{"compound": "AmOBr", "system": "two-dimensional crystal, biaxial in-plane strain ε = +1.5%", "method": "LDA+U+SOC", "net spin moment [Bohr magnetons per atom]": 1.87}
{"compound": "MnCo4Te6", "space_group": "R-3", "method": "r²SCAN", "remark": "not the ground state", "net spin moment [Bohr magnetons per atom]": 0.67}
{"compound": "Fe5Co6In", "space_group": "Immm, no. 71", "system": "+0.8% (001) biaxial strain", "method": "BEEF-vdW", "net spin moment [Bohr magnetons per atom]": 1.95}
{"compound": "Cr5Co", "space_group": "Cmmm, no. 65", "method": "r²SCAN", "remark": "not the ground state; doubtful", "net spin moment [Bohr magnetons per atom]": 0.48}
{"compound": "CsTlRuBr6", "space_group": "I-4m2, no. 119", "method": "HSE06", "net spin moment [Bohr magnetons per atom]": 0.22}
{"compound": "Hf2Re3Fe", "space_group": "R-3m, no. 166", "system": "in the unit cell of Hf2Mn3Fe", "method": "optPBE-vdW", "net spin moment [Bohr magnetons per atom]": 0.26}
{"compound": "Mn3NbAg8", "space_group": "P3m1", "system": "at 10 GPa", "method": "SOGGA", "net spin moment [Bohr magnetons per atom]": 0.91}
{"compound": "Mn2CoGe", "space_group": "P4/mmm", "system": "-3% biaxial strain in the (001) plane", "method": "rVV10", "net spin moment [Bohr magnetons per atom]": 1.22, "experiment": "unstrained Mn2CoGe (F-43m): saturation moment per atom = 0.7475 μB (polycrystal, 5 K, SQUID)"}
{"compound": "Mn5Ga", "space_group": "Cmmm, no. 65", "system": "-0.5% (001) biaxial strain", "method": "r²SCAN", "remark": "doubtful", "net spin moment [Bohr magnetons per atom]": 0.39}
{"compound": "Fe3Ni", "space_group": "Immm", "method": "r²SCAN", "net spin moment [Bohr magnetons per atom]": 2.25}
{"compound": "Mn3B4", "space_group": "Immm", "method": "rMS-RPBEl", "net spin moment [Bohr magnetons per atom]": 0.84}
{"compound": "Ba3CaIr2O8", "space_group": "P-3m1", "method": "PBEsol", "net spin moment [Bohr magnetons per atom]": 0.02}
{"compound": "MoAu5", "space_group": "P2/m, no. 10", "system": "+0.8% (001) biaxial strain", "method": "PBEsol", "net spin moment [Bohr magnetons per atom]": 0.00}
{"compound": "Ca3Cr2O7", "space_group": "I4/mmm, no. 139", "method": "LDA", "remark": "not the ground state", "net spin moment [Bohr magnetons per atom]": 0.28}
{"compound": "VInO3", "space_group": "P6_3/mmc, no. 194", "method": "HSE06", "net spin moment [Bohr magnetons per atom]": 0.40}
{"compound": "Co2Ge", "space_group": "Pnma, no. 62", "system": "ferromagnetic order", "method": "PBEsol", "net spin moment [Bohr magnetons per atom]": 0.25}